indium monotelluride [No. 160] | r²SCAN+rVV10 | average volume per atom 35.8 Å³ per atom [experimental value: InTe (Fm-3m): volume = 29.22 Å³/atom (diffraction)]
Co1 Mo1 P2 [No. 194] | DFT (PBEsol) | average volume per atom 12.8 Å³ per atom
Ba2 Te4 Zr1 [No. 55] | r²SCAN+rVV10 | average volume per atom 37.8 Å³ per atom
AuCdSb [F-43m] | DFT (PBEsol) | average volume per atom 23.4 Å³ per atom
HfP [P-6m2] | r2SCAN meta-GGA | average volume per atom 18.4 Å³ per atom
S6 Sn2 Zr1 [No. 164] | r2SCAN meta-GGA | average volume per atom 24.2 Å³ per atom
Bi1 Pb1 [No. 38] | r2SCAN meta-GGA | average volume per atom 32.4 Å³ per atom
Bi2Ge3O9 [P63/m] | r2SCAN meta-GGA | average volume per atom 15.0 Å³ per atom [experimental value: volume = 14.86 Å³/atom (diffraction)]
Br1 P1 Sn1 [No. 156] | r²SCAN+rVV10 | average volume per atom 29.8 Å³ per atom
Ba2SrUO6 [R-3] | r²SCAN+rVV10 | average volume per atom 17.2 Å³ per atom
Hg1 Sr1 Zn1 [No. 194] | r2SCAN meta-GGA | average volume per atom 26.7 Å³ per atom
tin monotelluride [No. 166] | r2SCAN meta-GGA | average volume per atom 35.7 Å³ per atom [experimental value: SnTe (Fm-3m): volume = 31.55 Å³/atom (diffraction)]